DFT results

Crystal	Space group	System	Method	Remark	Maximum zone-center phonon frequency (no LO-TO splitting) [cm-1]	observed
Hf₂Zr₃NbN₆	P-62m	-	SevenNet-l3i5 (machine-learned potential)	without LO-TO splitting	729	-
Mn	R-3m	(0001)-plane biaxial strain: +1%	r2SCAN meta-GGA	without LO-TO splitting	288	-
P₂Se	P2₁/m	-	r2SCAN+D3(BJ)	without LO-TO splitting	462	-
Pb₃Ge₅	Amm2	-	PET-OMat-S (machine-learned potential)	doubtful: it relaxed to a cell whose proportions differ from the given one's by over 8%; without LO-TO splitting	238	-
H₂As₂ZrO₆	P-3m1	-	r2SCAN+D3(BJ)	without LO-TO splitting	2303	-
FePtAl₂	P4/mmm	-	MACE-MPA-0 (machine-learned potential)	without LO-TO splitting	392	-
KTlPb₂Cl₆	R3	(10-10)-plane biaxial strain: +2%	DFT (PBEsol)	without LO-TO splitting	231	-
In4Ga3AlSb8	P-4m2	-	r2SCAN meta-GGA	without LO-TO splitting	318	-
ZrMn2O6	P-31m	at 2.5 GPa	MACE-MPA-0 (machine-learned potential)	not the ground state; without LO-TO splitting	691	-
NS	P2₁/c	under 3 GPa pressure	PBEsol+D4	without LO-TO splitting	945	-
Cu₂GeTe₃	Imm2	-	DFT (PBEsol)	without LO-TO splitting	218	-
In₄AsPSb₂	I-4	uniaxially strained by +2% along [001], zero transverse strain	r2SCAN meta-GGA	without LO-TO splitting	291	-
CuCNS	P63mc	-	DFT (PBEsol)	without LO-TO splitting	2197	CuCNS (3-layer polytype, R3m): highest zone-centre phonon 2173 cm⁻¹ (powder, Raman)
Pb₂CdI₆	P-31m	under 3 GPa pressure	CHGNet 0.3.0+D3(BJ) (machine-learned potential)	doubtful: it relaxed to a cell whose proportions differ from the given one's by over 8%; without LO-TO splitting	127	-
CsRb₂BiF₆	R3	-	PBEsol+D3	without LO-TO splitting	445	-
Zr3TiO	Pm-3m	-	DFT (PBEsol)	without LO-TO splitting	517	-
Ca₂La₂Ir	P4/mmm	-	DFT (PBEsol)	without LO-TO splitting	216	-
GaSeF	P2₁/m	-	rVV10	without LO-TO splitting	583	-
CsGaSe2	C2	-	PET-OMAD-S (machine-learned potential)	without LO-TO splitting	284	-
NaCl₂F	P4/mmm	-	DFT-LDA	without LO-TO splitting	484	-
CsNbCl₆	R-3	-	HSE06 hybrid DFT	without LO-TO splitting	368	-
Ti2PtPd	P4/mmm	-	EAM (force field)	without LO-TO splitting	273	-
Y2CS	P63/mmc	-	DFT (PBEsol)	without LO-TO splitting	537	-
B₂PSb	R3m	under 12 GPa pressure	DFT (PBEsol)	without LO-TO splitting	840	-
GeSe	I4/m	-	r2SCAN+rVV10	without LO-TO splitting	249	GeSe (gamma, hexagonal layered, P63mc): highest zone-centre phonon 269 cm⁻¹ (Raman spectroscopy)
TaWMoRh	P4mm	-	DFT (PBEsol)	without LO-TO splitting	246	-
Sn4SiGe3	Cm	-0.5% uniaxial strain along [001]	GFN1-xTB (tight binding)	without LO-TO splitting	369	-
Sr2ScNbO6	R-3	on the lattice of Sr2ScBiO6	r2SCAN meta-GGA	without LO-TO splitting	769	-
ordered ZnS₀.₅Te₀.₅	P3m1	+2% axial strain in the [11-20] direction	r2SCAN meta-GGA	without LO-TO splitting	325	-
TiNb2Al9	Fmmm	-	HSE06 hybrid DFT	without LO-TO splitting	386	-
Zr₂Te₃SeCl₄	Cm	shear strain of +4.5% between the [100] and [010] directions	PET-MAD-S 1.6 (machine-learned potential)	without LO-TO splitting	274	-
CuCd₂GaS₄	I-4	-	PET-OMAD-S (machine-learned potential)	without LO-TO splitting	338	-